[r2SCAN meta-GGA] scandia (Sc2O3) (C2/m), -3.6% uniaxial strain along [001], other dimensions held: computed VBM–CBM gap = 4.38 eV [observed: unstrained Sc2O3 (Ia-3): band gap = 6.0 eV (approximate)]
[GGA-PBEsol] Cd3PSb (Pmm2), -0.5% biaxial strain in the (001) plane: average volume per atom = 26.1 Å3/atom
[GGA-PBE] Ca3La3Sn2 (Pmmm): average volume per atom = 33.4 Å3/atom
[GGA-PBEsol] PtReSe4 (P2/m): electronic DOS in a window of about ±0.2 eV centered on the Fermi energy = 0.597 states/eV per atom
[GGA-PBEsol] LiIn (P4/mmm) (remark: without LO-TO splitting): highest optical phonon frequency at Γ = 304 1/cm
[GGA-PBE] rock-salt germanium monoselenide (Fm-3m): VRH shear modulus G = 43.05 GPa, Hill-averaged Young's modulus = 103.4 GPa, c11 = 155.8 GPa, c12 = 8.44 GPa, c44 = 29.57 GPa, VRH Poisson's ratio = 0.201
[r2SCAN meta-GGA] CdHgZnS3 (P3m1): computed VBM–CBM gap = 0.89 eV
[HSE06@PBE] elpasolite cesium silver bismuth chloride, -2.4% biaxial strain in the (111) plane: computed VBM–CBM gap = 2.80 eV [observed: unstrained Cs2AgBiCl6 (elpasolite (double perovskite), Fm-3m): band gap = 2.77 eV (powder, indirect)]
[MACE-MPA-0 (machine-learned potential)] SnCSi2O8 (Pmmm): formation energy = -1.40 eV/atom
[DFT-LDA] GeBiSbTe4, 2D sheet, +2% uniaxial strain in its plane, at right angles to a shortest lattice vector (remark: doubtful): VBM depth below vacuum = 5.56 eV
[GLLB-SC] ordered Sn0.125Si0.875C (P3m1): CBM effective mass = 0.43 m0
[WC] ordered Sn0.5Ge0.25Si0.25O2 (Cmm2) (remark: doubtful: it includes the strain energy of another functional's geometry): formation energy = -1.90 eV/atom
[HSEsol] cubic BZO (Pm-3m): computed VBM–CBM gap = 4.64 eV [observed: band gap = 5.1 eV (powder, UV-vis diffuse reflectance)]
[r2SCAN meta-GGA] Pb2AlTaO6 (P4/mmm): average volume per atom = 12.2 Å3/atom
[PBE+D3] cadmium tin nitride (CdSnN2) (P-4m2) (remark: without LO-TO splitting): highest optical phonon frequency at Γ = 544 1/cm
[DFT-LDA] rock-salt vanadium mononitride (Fm-3m): average volume per atom = 8.3 Å3/atom [observed: volume = 8.82 Å³/atom (293 K, diffraction)]
[GGA-PBEsol] GeSi2 (C2/m), -3% biaxial strain in the (001) plane (remark: doubtful: the gap is so narrow that the bands may be crossed or inverted): computed min. direct gap = 0.216 eV
[DFT-LDA] RbMnTe2 (I-4m2), +3% biaxial strain in the (001) plane: electronic DOS in a window of about ±0.2 eV centered on the Fermi energy = 0.408 states/eV per atom, average vF = 3.818 10⁵ m/s, spin polarisation of the electronic states near the Fermi level = 90.93 %, largest local spin magnetic moment μ_spin = 3.909 Bohr magnetons, mean in-plane normal stress in the tension-positive convention = 0.514 GPa
[PET-OMAD-S (machine-learned potential)] Sc3AlIn2N6 (C2/m): formation energy = -1.11 eV/atom
[HSE06 hybrid DFT] ordered Hg0.5Cd0.5S0.5Se0.5 (Pmm2), on the lattice of HgZnSSe: computed VBM–CBM gap = 1.09 eV
[GGA-PBEsol] aluminium tantalate (AlTaO4) (P2/c): minimum optical phonon frequency ω_min at the Γ point (imaginary modes negative) = 121.4 1/cm, orientationally averaged electronic relative permittivity εr,∞ = 4.645, polarization-averaged long-wavelength refractive index = 2.155
[PET-OMat-S (machine-learned potential)] Ti4MoN5 (R-3m), +2% biaxial strain in the (0001) plane, other dimensions held: E_strained − E_unstrained = 14.31 meV atom⁻¹, mean in-plane normal stress in the tension-positive convention = 11.26 GPa
[PET-OMat-S (machine-learned potential)] B2 MgLu: average volume per atom = 25.9 Å3/atom [observed: volume = 25.33 Å³/atom (diffraction)]
[GGA-PBEsol] ordered Sc0.5Ga0.25Al0.25N (P3m1): computed min. direct gap = 2.642 eV
[SevenNet-l3i5 (machine-learned potential)] ordered Hf1.5Zr0.5N (Immm): compression modulus = 176 GPa
[GGA-PBE] Mg4As2O9 (P-3c1), -3.6% biaxial strain in the (0001) plane: CBM effective mass = 0.41 m0
[GGA-PBEsol] B20 iron monosilicide, -0.8% biaxial strain in the (001) plane (remark: doubtful: the gap is so narrow that the bands may be crossed or inverted): computed VBM–CBM gap = 0.10 eV [observed: unstrained FeSi (B20 (ε), P213): band gap = 0.05 eV]
[GGA-PBE] ordered InP0.25As0.5Sb0.25 (Pm): formation energy = -0.18 eV/atom
[MACE-MPA-0 (machine-learned potential)] B2 PdAl (Pm-3m): compression modulus = 150 GPa
[GGA-PBEsol] LiBGeO4 (I-4), -2.4% biaxial strain in the (001) plane: out-of-plane strain normal to (001) = 2.506 %
[SevenNet-0 (machine-learned potential)] Mg2ZnCu3 (R-3m): average volume per atom = 14.8 Å3/atom
[GGA-PBEsol] HfZrCN (R3m), -0.75% biaxial strain in the (0001) plane: lattice constant a = 3.218 Å, lattice parameter c = 15.98 Å, crystal density = 10.29 g cm⁻³, ⟨dNN⟩ = 2.274 Å, shortest Zr–X distance (X in the first shell) = 2.290 Å, maximum distance from Zr to its first-shell neighbors = 2.309 Å